Simulation summary

At the PET-MAD-S 1.6 (machine-learned potential) level, CaBaS2 in R-3m, no. 166 ((0001) plane strained biaxially by -0.8%) shows an atomic volume of 27.6 Å³ per atom.

At the DFT (PBEsol) level, Sr3Ca3GeO8 in C2/m shows an atomic volume of 15.1 Å³ per atom.

At the BEEF-vdW level, GaB2N2As in P3m1, no. 156 shows an atomic volume of 12.6 Å³ per atom.

At the MACE-MPA-0 (machine-learned potential) level, Al2Pd4TiSc in P4/mmm, no. 123 shows an atomic volume of 15.9 Å³ per atom.

According to DFT (r2SCAN), Al3Ga2N5 in R3m, no. 160 has an atomic volume of 10.8 Å³ per atom.

At the TM level, HgPb2Sn2Te5 in Imm2 shows an atomic volume of 31.3 Å³ per atom.

According to PET-OMat-S (machine-learned potential), CaPdIn5 in P4/mmm has an atomic volume of 24.7 Å³ per atom.

At the DFT (PBEsol) level, KRbN2F in C2/m, no. 12 shows an atomic volume of 19.6 Å³ per atom.

According to DFT (r2SCAN), In3NP2 in P3m1 has an atomic volume of 22.1 Å³ per atom.

According to SCAN+rVV10, delta-AlLiO2 has an atomic volume of 7.7 Å³ per atom. Experimentally, AlLiO2 (P41212) has a volume of 10.43 Å³/atom (345 K, diffraction).

According to PET-MAD-S 1.6 (machine-learned potential), InAlCd4Sr2Si2 in C2, no. 5 has an atomic volume of 23.9 Å³ per atom.

According to PET-OMat-S+D3(BJ) (machine-learned potential), Cd2Mg2Se2TeS in P1, no. 1 has an atomic volume of 27.7 Å³ per atom.

According to DFT (PBEsol), Li2MgZnAs2 in P-4m2 has an atomic volume of 18.3 Å³ per atom.

According to HSEsol, W2N in Pmmn, no. 59 has an atomic volume of 11.7 Å³ per atom.

According to hybrid DFT (HSE06), Cu2SiO4 in I-42d, no. 122 (remark: doubtful) has an atomic volume of 11.3 Å³ per atom.

According to DFT (r2SCAN), InScN2 in P-3m1, no. 164 has an atomic volume of 12.1 Å³ per atom.